Calculated properties

[HSE06] iron thiochromite (I41/amd): largest atomic spin magnetic moment = 3.235 Bohr magnetons; vs experiment: FeCr2S4 (Fd-3m): ordered moment 4.2 μB (powder, for Fe, neutron diffraction)
[MACE-MPA-0 (machine-learned potential)] ZnCuO2 (P3m1), (11-20) slab, 9.6 Å film: specific surface energy = 0.7 J/m²